First-principles data

| Compound | Space group | Case | Method | Result | experiment |
|---|---|---|---|---|---|
| Heusler YAg2In | - | - | DFT (PBEsol) | mean atomic volume 20.3 Å³/atom | volume 20.66 Å³/atom (diffraction) |
| trigonal InGaN2 | P3m1 | (0001) in-plane biaxial strain of -2% | DFT (PBE) | calculated smallest direct gap 0.189 eV | In0.5Ga0.5N (alloy, wurtzite, P63mc): band gap 1.75 eV (film, 295 K, optical absorption) |